Calculated properties

Within PBE, WMoO6 (tungsten molybdenum oxide) (#225) (uniaxial strain ε = +0.5% along [111]) is found to have an a of 7.644 Å, a crystallographic density Dx of 5.588 g cm⁻³, an average distance from each atom to its closest neighbor of 1.909 Å, a minimum first-shell distance around Mo of 1.908 Å, a longest center-to-vertex distance in the Mo coordination polyhedron of 1.908 Å and a mean strain normal to the load axis of -0.180 %.

Within PBEsol, In3P2Sb (P3m1) is found to have a ΔHf of -0.1 eV/atom.

1T-tantalum diselenide ((0001) plane strained biaxially by -4.5%, remaining dimensions unchanged) was studied in PBE+D3(BJ), where its density of states within about 0.2 eV of the Fermi energy equals 0.434 states/eV per atom, its average electron speed at the Fermi level equals 6.778 10⁵ m/s, its strain energy per atom equals 54.96 meV atom⁻¹ and its mean in-plane stress σ∥ (positive = tensile) equals -10.12 GPa.

wurtzite SiGe (#186) was studied in PW91 (remark: doubtful: it includes the strain energy of another functional's geometry), where its relative energy E_rel (reference: P3m1 structure) equals 13.11 meV atom⁻¹.

Mg2ZrTiO6 (magnesium zirconium titanium oxide) (#123) (at p = 5 GPa) was studied in PBE0, where its computed band-gap energy equals 3.2 eV.

Within LDA, zirconium silicon sulfide (ZrSiS) (#129) (-0.5% equibiaxial strain in (001)) is found to have an a of 3.474 Å, a unit-cell parameter c of 8.008 Å, a crystallographic density Dx of 5.201 g cm⁻³, an average distance from each atom to its closest neighbor of 2.558 Å, a minimum first-shell distance around S of 2.608 Å and a longest center-to-vertex distance in the S coordination polyhedron of 2.799 Å. In experiments on unstrained ZrSiS (PbFCl type, P4/nmm), a = 3.55, c = 8.07 Å (X-ray diffraction). In experiments on unstrained ZrSiS (tetragonal, P4/nmm), the density is 4.91 g/cm³ (directly measured density).

Within r²SCAN+D3(BJ), the Cu-Mg compound CuMg (#221) is found to have a computed band-gap energy of 0.0 eV.

CaAl2ZrO6 (calcium aluminum zirconium oxide) (#121) (at p = 5 GPa) was studied in PBEsol, where its a equals 5.091 Å, its unit-cell parameter c equals 7.352 Å, its crystallographic density Dx equals 4.902 g cm⁻³, its average distance from each atom to its closest neighbor equals 1.936 Å and its average nearest-neighbor distance at the 20-coordinate Ca site equals 2.812 Å.

Ti3GeO8 (Cm) (-1.5% biaxial strain in the (100) plane) was studied in PBEsol (remark: doubtful), where its electron effective mass equals 0.88 m_0.

Within PET-OMat-S (machine-learned potential), CuBiTe2 (copper bismuth telluride) (#160) (remark: without LO-TO splitting) is found to have a highest-frequency Γ mode without LO–TO splitting of 170 cm⁻¹.

PbRuO3 (lead ruthenium oxide) (#221) (at p = 5 GPa) was studied in PBE, where its total DOS at the Fermi energy equals 0.509 states/eV per atom, its spin polarisation in the vicinity of the Fermi level equals -9.94 % and its highest spin moment of any atom equals 1.112 Bohr magnetons.

ZrSSe (#187) was studied in r2SCAN (remark: doubtful), where its density of states within about 0.2 eV of the Fermi energy equals 0.124 states/eV per atom.

Within PBE, Ge3Hf3N8 (#44) (remark: doubtful) is found to have a directional harmonic mean hole mass ⟨1/mh*⟩⁻¹ of 0.840 m_0.

Within PBEsol, Pt6GeSi2 (P31m) (+2.25% biaxial strain in the (0001) plane) is found to have an a of 6.746 Å.

A15 vanadium-gallium (uniaxial strain ε = +2.25% along [001]) was studied in PET-OMat-S (machine-learned potential), where its V/N equals 14 Å3/atom.

Gd3CuSiS7 (P63) was studied in PBE+U, where its magnetic moment equals 1.8 Bohr magnetons per atom.

PbSi2C3 (#186) was studied in PET-OMat-S (machine-learned potential), where its ΔHf equals 0.5 eV/atom.

germanium dioxide (GeO2) (#164) was studied in MACE-MPA-0 (machine-learned potential) (remark: doubtful: it includes the strain energy of another functional's geometry), where its energy relative to the rutile phase equals 118.1 meV atom⁻¹.

Within rVV10, orthorhombic palladium disulfide (remark: doubtful) is found to have a unit-cell parameter c of 7.512 Å. Measurements on PdS2 (Pbca) find a = 5.46, b = 5.541, c = 7.531 Å (powder, on the paper's own axes).

Within LDA (VWN), AuScSn2O6 (Pmm2) is found to have a computed band-gap energy of 0.6 eV.

Zn2HfSnO6 (zinc hafnium tin oxide) (#146) was studied in SevenNet-l3i5 (machine-learned potential) (remark: without LO-TO splitting), where its highest-frequency Γ mode without LO–TO splitting equals 698 cm⁻¹.

Within rev-vdW-DF2, WMo3Se2Te6 (#156) (uniaxial strain ε = -3% along [1-100]) is found to have a strain energy per atom of 9.572 meV atom⁻¹ and a uniaxial stress (+ tensile, − compressive) of -4.259 GPa.

Al4PAs3 (#38) was studied in PBE, where its electron effective mass equals 0.31 m_0.

L12 Fe3Ni was studied in PBE (remark: doubtful: the cell is unstable against strain in DFT), where its second-order elastic constant C11 equals 146.4 GPa, its second-order elastic constant C12 equals 166.7 GPa and its second-order elastic constant C44 equals 64.59 GPa.